* ordered Ga0.5Al0.5P (P3m1), (0001) in-plane biaxial strain of -2%: GFN1-xTB (tight binding) volume 21.2 Å³/atom
* wurtzite boron phosphide (P63mc), under an applied pressure of 8 GPa: PBE+D3 hole mass (harmonic mean over directions) 0.374 m_e
* RbN3 (rubidium azide) (P4/mmm): DFT-LDA (remark: doubtful: it includes the strain energy of another functional's geometry) energy of formation -0.36 eV/atom; vs experiment: RbN3 (I4/mcm): formation enthalpy -0.42 kJ/mol (298 K)
* half-Heusler HfPtGe: DFT (PBE) hole mass (harmonic mean over directions) 0.323 m_e
* AlAs (aluminum arsenide), uniaxial strain ∥ [111]: -3%, transverse dimensions constant: GW (G₀W₀@PBE) calculated smallest direct gap 2.739 eV; vs experiment: unstrained AlAs (F-43m): smallest direct gap 3.0 eV (approximate)
* GaBAs2 (P-4m2): HSE06@PBE calculated band gap 1.03 eV
* Hf2ZrC3 (P-3m1): PET-OMAD-S (machine-learned potential) (remark: without LO-TO splitting) top optical phonon 642 cm-1
* antifluorite rubidium selenide (Fm-3m), (001) in-plane biaxial strain of +0.75%: SevenNet-0 (machine-learned potential) volume 45.2 Å³/atom; vs experiment: unstrained Rb2Se (Fm-3m): volume 42.97 Å³/atom (diffraction)
* berndtite (tin disulfide) (P-3m1): PBE+D3(BJ) lattice constant a 3.668 Å, lattice constant c 5.781 Å, density 4.507 g/cm³, mean distance to the nearest neighbour 2.583 Å, shortest distance from Sn to its first shell of neighbours 2.583 Å, longest distance from Sn to its first shell of neighbours 2.583 Å; vs experiment: a = 3.649, c = 5.902 Å (single crystal, grown by chlorine vapor transport, 730-680 C, X-ray diffraction), density 4.49 g/cm³
* cubic boron arsenide, (001) in-plane biaxial strain of +3%: DFT (PBEsol) calculated band gap 0.47 eV; vs experiment: unstrained BAs (zincblende, F-43m): band gap 1.82 eV
* hcp rhenium, (0001) in-plane biaxial strain of +1.2%: r2SCAN meta-GGA lowest optical phonon at the zone centre (negative if imaginary) 36.23 cm⁻¹, resistivity from phonons at 300 K (in the basal plane) 22.94 μΩ cm, resistivity from phonons at 300 K (along c) 16.37 μΩ cm, electron-phonon coupling constant λ 1.035, electrons' mean free path at 300 K 3.667 nm; vs experiment: unstrained Re (P63/mmc): electron–phonon coupling constant 0.46 (by McMillan's formula); unstrained Re (hcp, P63/mmc): resistivity 21.02 μΩ cm (single crystal, in the basal plane, 300 K), resistivity 17.63 μΩ cm (single crystal, along c, 300 K)
* α-zirconium, under an applied pressure of 2 GPa: DFT (PBEsol) lattice constant a 3.159 Å, lattice constant c 5.094 Å, density 6.880 g/cm³, mean distance to the nearest neighbour 3.133 Å, shortest distance from Zr to its first shell of neighbours 3.133 Å, longest distance from Zr to its first shell of neighbours 3.159 Å; vs experiment: Zr (hexagonal, P63/mmc) at ambient pressure: density 6.49 g/cm³; Zr (α, hcp, P63/mmc) at ambient pressure: a = 3.23, c = 5.15 Å (phase stable below 840 C)
* rock-salt barium telluride (Fm-3m): GW (G₀W₀@LDA) calculated band gap 2.34 eV
* Sn3Si5 (P-4m2): r2SCAN meta-GGA (remark: doubtful: it includes the strain energy of another functional's geometry) energy of formation 0.15 eV/atom
* ordered In0.5Ga0.5N (R3m): GFN1-xTB (tight binding) volume 14.9 Å³/atom
* BaS (barium sulfide) (Fm-3m), fixed SrS cell: GW (G₀W₀@PBE) calculated band gap 2.77 eV; vs experiment: unstrained BaS (NaCl type, Fm-3m): band gap 3.81 eV (single crystal, 2 K, indirect, X conduction band to Gamma valence band)
* HfTiC (R3m): DFT (PBEsol) volume 14.4 Å³/atom
* NbO (niobium monoxide) (Pm-3m): MS2 density of states within about 0.2 eV of the Fermi level 0.349 states/eV per atom
* TiNbAl2 (I4/mmm): r2SCAN meta-GGA resistivity times mean free path, ρλ (in the basal plane) 11.73 10⁻¹⁶ Ω m², resistivity times mean free path, ρλ (along c) 11.00 10⁻¹⁶ Ω m²
* fcc sodium: r2SCAN meta-GGA volume 37.7 Å³/atom; vs experiment: Na (Im-3m): volume 37.71 Å³/atom (5 K, diffraction)
* Li3Au (Fm-3m), under uniaxial strain of -3% in the [001] direction: r2SCAN meta-GGA uniaxial stress, positive in tension -0.259 GPa
* rock-salt rubidium hydride (Fm-3m): DFT-LDA bulk modulus 15 GPa; vs experiment: bulk modulus 10 GPa (powder, high-pressure X-ray diffraction)
* Lu (lutetium) (P63/mmc), (0001) in-plane biaxial strain of +3%: DFT (PBE) lowest optical phonon at the zone centre (negative if imaginary) 73.33 cm⁻¹
* ZrScNi4Si4 (Cmmm): r2SCAN meta-GGA density of states within about 0.4 eV of the Fermi level 0.590 states/eV per atom
* BaSi4 (I4/mmm): RPBE (remark: doubtful) density of states within about 0.2 eV of the Fermi level 0.383 states/eV per atom
* Co2P (dicobalt phosphide) (Fm-3m), fixed Ir2P cell: DFT (PBE) net moment 0.00 μB/atom
* Be (beryllium) (P63/mmc): PBE+D3 (remark: without LO-TO splitting) top optical phonon 726 cm-1
* Ga2BP3 (P3m1): PET-OMAD-S (machine-learned potential) shear modulus (Hill average) 57.49 GPa, Young's modulus (Hill average) 144.1 GPa, elastic constant C11 170.5 GPa, elastic constant C12 58.25 GPa, elastic constant C13 50.67 GPa, elastic constant C33 221.4 GPa
* LaAl2Ga2 (P-3m1): PET-OMat-S (machine-learned potential) (remark: without LO-TO splitting) top optical phonon 260 cm-1
* AgBiTe2 (silver bismuth telluride) (R-3m): DFT (PBEsol) density 8.444 g/cm³, mean distance to the nearest neighbour 2.998 Å, lattice constant a 4.350 Å, lattice constant c 20.59 Å, mean distance from the Ag site to its 6 nearest neighbours 2.951 Å; vs experiment: AgBiTe2 (phase not stated): density 8.14 g/cm³ (X-ray density)
* stishovite (silica) (P42/mnm), under uniaxial strain of -2.4% in the [110] direction: AM05 calculated smallest direct gap 5.416 eV; vs experiment: unstrained SiO2 (P42/mnm): optical gap 8.75 eV (single crystal, 290 K, optical absorption threshold)
* NaCl (sodium chloride), (001) in-plane biaxial strain of -0.75%: DFT (PBEsol) volume 21.6 Å³/atom; vs experiment: unstrained NaCl (Fm-3m): volume 21.99 Å³/atom (293 K, diffraction)